{"formula": "Sn2AgNiU2", "sg": "P-6m2", "xc": "DFT (PBEsol)", "mean atomic volume [Å^3/atom]": 19.8}
{"formula": "NbZrSe4", "sg": "P2/m", "case": "-1.5% strain applied along the [001] axis", "xc": "r²SCAN+rVV10", "mean atomic volume [Å^3/atom]": 23.5}
{"formula": "AlZnNi4Ti2", "sg": "P-3m1", "case": "-2.4% strain applied along the [1-100] axis", "xc": "HSE06 hybrid DFT", "mean atomic volume [Å^3/atom]": 12.9}
{"formula": "ScTi2N", "sg": "R3m", "xc": "MACE-MPA-0 (machine-learned potential)", "mean atomic volume [Å^3/atom]": 14.9}
{"formula": "Ni10Pd4CoFe", "sg": "C2/m", "xc": "EAM (force field)", "mean atomic volume [Å^3/atom]": 12.3}
{"formula": "BiGaPd2Hf2", "sg": "P-4m2", "xc": "DFT (PBEsol)", "mean atomic volume [Å^3/atom]": 20.3}
{"formula": "zinc nitride", "sg": "I4/mmm", "xc": "MACE-MPA-0 (machine-learned potential)", "mean atomic volume [Å^3/atom]": 12.0}
{"formula": "Pb3Y4Si5", "sg": "C2", "xc": "optPBE-vdW", "mean atomic volume [Å^3/atom]": 24.9}
{"formula": "CTe2", "sg": "Cmce", "case": "at 4 GPa", "xc": "DFT-LDA", "mean atomic volume [Å^3/atom]": 21.4}
{"formula": "CuFeSr2O4", "sg": "C2/m", "case": "at 4.5 gigapascals", "xc": "r2SCAN meta-GGA", "mean atomic volume [Å^3/atom]": 14.1}
{"formula": "AlFe2Hf", "sg": "Fm-3m", "case": "+2% strain applied along the [110] axis", "xc": "rVV10", "mean atomic volume [Å^3/atom]": 13.9}
{"formula": "Sc4CSeS2", "sg": "P-1", "case": "(001) plane strained biaxially by -2.4%", "xc": "PET-OMat-S (machine-learned potential)", "mean atomic volume [Å^3/atom]": 16.7}
{"formula": "Mg7CdS6Se2", "sg": "P3m1", "case": "(0001) plane strained biaxially by +3%", "xc": "HSE06 hybrid DFT", "mean atomic volume [Å^3/atom]": 24.7}
{"formula": "Ba4Mg3Zn", "sg": "P4/mmm", "case": "-1.2% biaxial strain in the (001) plane", "xc": "HSE06 hybrid DFT", "mean atomic volume [Å^3/atom]": 39.9}
{"formula": "Ag3Pt5", "sg": "R-3m", "xc": "DFT (PBEsol)", "mean atomic volume [Å^3/atom]": 15.4}
{"formula": "Pt2B", "sg": "Pnnm", "case": "at 4 gigapascals", "xc": "DFT (PBEsol)", "mean atomic volume [Å^3/atom]": 12.7}
{"formula": "Ti3Si", "sg": "Fm-3m", "xc": "HSE06 hybrid DFT", "mean atomic volume [Å^3/atom]": 15.4}
{"formula": "BeRbP", "sg": "P63/mmc", "xc": "DFT-LDA", "mean atomic volume [Å^3/atom]": 21.1}
{"formula": "Mo2VSe2Te4", "sg": "P3m1", "case": "+1% biaxial strain in the (0001) plane", "xc": "vdW-DF2", "mean atomic volume [Å^3/atom]": 28.4}
{"formula": "Ti2ZrHfO8", "sg": "Cm", "xc": "DFT (PBEsol)", "mean atomic volume [Å^3/atom]": 12.7}
{"formula": "In2Ag8Sb", "sg": "C2/m", "xc": "DFT (PBEsol)", "mean atomic volume [Å^3/atom]": 19.2}
{"formula": "Ni5IrTaTi", "sg": "Pmm2", "case": "(010) plane strained biaxially by -1%", "xc": "PET-OMat-S (machine-learned potential)", "mean atomic volume [Å^3/atom]": 12.4}
{"formula": "Sr2Te3", "sg": "P-1", "xc": "AM05", "mean atomic volume [Å^3/atom]": 36.8}
{"formula": "PdCoIr2Si2", "sg": "P3m1", "case": "(0001) plane strained biaxially by -2%", "xc": "HSE06 hybrid DFT", "remark": "doubtful", "mean atomic volume [Å^3/atom]": 13.2}
{"formula": "AlGaIn2Sb4", "sg": "R3m", "xc": "r2SCAN meta-GGA", "mean atomic volume [Å^3/atom]": 32.2}
{"formula": "CuCPS", "sg": "Cm", "xc": "r2SCAN meta-GGA", "mean atomic volume [Å^3/atom]": 19.3}
{"formula": "Pd4Zn3Ag2", "sg": "Immm", "xc": "DFT (PBEsol)", "mean atomic volume [Å^3/atom]": 14.5}
{"formula": "Pd2TiZrSi2", "sg": "R3m", "case": "(11-20) plane strained biaxially by +1.6%", "xc": "DFT (PBEsol)", "mean atomic volume [Å^3/atom]": 17.7}
{"formula": "Ir2CuZn5", "sg": "I4/mmm", "xc": "DFT (PBEsol)", "mean atomic volume [Å^3/atom]": 13.1}
{"formula": "lithium nitride", "sg": "P6/mmm", "case": "(0001) plane strained biaxially by +1%", "xc": "PET-OMAD-S (machine-learned potential)", "mean atomic volume [Å^3/atom]": 11.0, "experimental value": "unstrained Li3N (P6/mmm): volume 11.36 Å³/atom (diffraction)"}
{"formula": "Al6CuRu2", "sg": "C2/c", "case": "-1% strain applied along the [010] axis", "xc": "PET-OMat-S (machine-learned potential)", "mean atomic volume [Å^3/atom]": 16.7}
{"formula": "TeO2", "sg": "P42/mbc", "xc": "r²SCAN+D3(BJ)", "mean atomic volume [Å^3/atom]": 16.0, "experimental value": "TeO2 (P41212): volume 14.66 Å³/atom (diffraction)"}